Simulation summary

orthorhombic HgO; r2SCAN+D3(BJ); volume: 16 Å³/atom [expt.: volume = 16.07 Å³/atom (diffraction)]
LaScCu₂O₄ (P-3m1, no. 164); EV93; mean electronic relative permittivity: 5.330; long-wavelength refractive index (mean over directions): 2.309; birefringence (extraordinary less ordinary index): -0.131
Sn$_4$Ge$_2$Si$_3$C$_3$ (No. 1); MACE-MPA-0 (machine-learned potential); volume: 20 Å³/atom
chalcopyrite LiInSe$_2$; DFT (PBEsol) (remark: without LO-TO splitting); highest zone-center phonon: 351 cm-1
NaPtPS2O2 (Ima2); DFT (PBEsol) (remark: doubtful: the cell and its end members may not have kept one structure); energy of mixing from NaPtPS4 and NaPtPO4 in the I4/mcm structure: 15.22 meV/atom
VRuAgAu (Pmmm); DFT (PBEsol); bulk modulus: 200 GPa
Ta$_2$Co (No. 140), (110)-plane biaxial strain: +1%; r2SCAN meta-GGA; strain normal to the (110) plane: -1.134 %
TiW (No. 227); HSE06 hybrid DFT; density of states within about 0.2 eV of the Fermi level: 1.035 states/eV per atom; mean Fermi velocity: 5.238 10⁵ m/s
HgMgSe$_2$ (No. 26); HSE06 hybrid DFT; lowest optical phonon at the zone centre (negative if imaginary): 23.87 cm⁻¹
Cd$_3$STe$_2$ (No. 5); DFT (PBEsol) (remark: doubtful: it relaxed to a cell whose proportions differ from the given one's by over 8%); volume: 27 Å³/atom
Be$_2$SSe (No. 122), under 10 GPa pressure; r2SCAN meta-GGA; lattice constant a: 4.863 Å; lattice constant c: 9.721 Å; density: 3.729 g/cm³; mean distance to the nearest neighbour: 2.080 Å; shortest distance from Se to its first shell of neighbours: 2.159 Å; longest distance from Se to its first shell of neighbours: 2.159 Å
Pb$_2$MgI$_6$ (No. 162); rVV10; elastic constant C13: 10.62 GPa; elastic constant C33: 23.05 GPa; elastic constant C44: 5.87 GPa; Poisson's ratio (Hill average): 0.312
GaAl$_4$As$_5$ (No. 82); DD-PBE0; calculated smallest direct gap: 2.337 eV
Na2BiInSe4 (P2/m); SevenNet-0 (machine-learned potential) (remark: without LO-TO splitting); highest zone-center phonon: 150 cm-1
CaAl$_2$As$_2$ (No. 166); DFT-LDA; formation energy: -0.7 eV/atom
LaNi$_4$Si (No. 65); HSE06 hybrid DFT; density of states within about 0.2 eV of the Fermi level: 0.428 states/eV per atom